BaIr$_{2}$O$_{6}$ (P$\bar{3}$1m)
functional: MACE-MPA-0 (machine-learned potential)
atomic volume: 15.9 A^3/atom

Hf2Zr2CN3 (Pmmm)
functional: PET-OMAD-S (machine-learned potential)
atomic volume: 11.8 A^3/atom

Al$_{4}$NP$_{2}$Sb (P$\bar{4}$m2), +1.6% (110) biaxial strain
functional: PBEsol
atomic volume: 19.3 A^3/atom

Tl$_{2}$BaSn$_{2}$Te$_{4}$ (C2/m), [010] axis strained uniaxially by +1.5%
functional: PBEsol
atomic volume: 34.7 A^3/atom

Sb$_{2}$SeTe$_{2}$ (C2/m)
functional: HSE06+D3(BJ)
atomic volume: 28.7 A^3/atom
expt.: Sb2SeTe2 (R-3m): volume 30.32 Å³/atom (302 K, diffraction)

Pb$_{4}$S$_{3}$Te (C2/m)
functional: r2SCAN
atomic volume: 28.5 A^3/atom

wurtzite ZnSe (P6$_{3}$mc), under 3 GPa pressure
functional: LDA
atomic volume: 20.8 A^3/atom
expt.: ZnSe (P63mc) at ambient pressure: volume 22.39 Å³/atom (diffraction)

SrRhGa (P4/nmm), +0.75% (001) biaxial strain
functional: HISS
atomic volume: 24.4 A^3/atom

BaRhIrGa$_{2}$ (I$\bar{4}$m2)
functional: r²SCAN+rVV10+SOC
atomic volume: 20.2 A^3/atom

Ge5SSe2Te2 (Cm)
functional: PET-MAD-S 1.6 (machine-learned potential)
atomic volume: 25.0 A^3/atom

InGa2Al2N5 (Imm2)
functional: HSE06
atomic volume: 11.7 A^3/atom

In4GaP2Sb3 (R3m), +1% biaxial strain in the (0001) plane
functional: LDA
atomic volume: 29.3 A^3/atom

Y2GaAg (Fm-3m)
functional: optPBE-vdW
atomic volume: 23.8 A^3/atom

TlAl$_{3}$P$_{4}$ (P3m1)
functional: HSE06
atomic volume: 22.0 A^3/atom

InScO2 (C2/m)
functional: MACE-MPA-0 (machine-learned potential)
atomic volume: 15.9 A^3/atom

NiSi$_{2}$P$_{3}$ (Imm2), [100] axis strained uniaxially by +1%
functional: MACE-MPA-0 (machine-learned potential)
atomic volume: 17.2 A^3/atom

Ga$_{3}$Al$_{2}$N$_{3}$P$_{2}$ (R3m)
functional: HSE06
atomic volume: 14.4 A^3/atom

AuCu$_{2}$VSe$_{4}$ (P$\bar{4}$2m)
functional: BLYP
atomic volume: 27.0 A^3/atom

Li3MoO3F3 (R3), -1% biaxial strain in the (0001) plane
functional: PET-MAD-S 1.6+D3(BJ) (machine-learned potential)
atomic volume: 9.9 A^3/atom

As2SSe2 (C2/m)
functional: r²SCAN+rVV10+SOC
atomic volume: 22.1 A^3/atom

SnGe3 (R3m)
functional: r2SCAN
atomic volume: 25.8 A^3/atom

CaPdAlSi$_{2}$ (I$\bar{4}$m2)
functional: LDA
atomic volume: 16.8 A^3/atom

CaNbB$_{4}$ (P6/mmm)
functional: optB88-vdW
atomic volume: 10.5 A^3/atom

CdMg$_{2}$Zn$_{2}$Se$_{5}$ (R3m)
functional: HSE06
atomic volume: 25.6 A^3/atom

SrZnCdF$_{6}$ (P312)
functional: PBEsol
atomic volume: 15.3 A^3/atom

Li7O2I3 (I4/mmm)
functional: r2SCAN
atomic volume: 16.7 A^3/atom

Cs$_{2}$Pb$_{2}$Br$_{3}$Cl$_{3}$ (Cm)
functional: HSE06
atomic volume: 37.5 A^3/atom

MgZn$_{4}$O$_{5}$ (I4/m)
functional: r2SCAN
atomic volume: 9.6 A^3/atom

MgZrRuAg (P4mm)
functional: PBEsol
atomic volume: 17.5 A^3/atom

SO2 (P42/mbc)
functional: HSE06+D3(BJ)
atomic volume: 14.0 A^3/atom
expt.: SO2 (Aea2): volume 18.45 Å³/atom (143 K, diffraction)

Zr$_{3}$Ru$_{6}$SnGe$_{2}$ (Immm)
functional: r2SCAN
atomic volume: 15.7 A^3/atom

YLu3Zn2In2 (I4mm)
functional: HSE06
atomic volume: 23.7 A^3/atom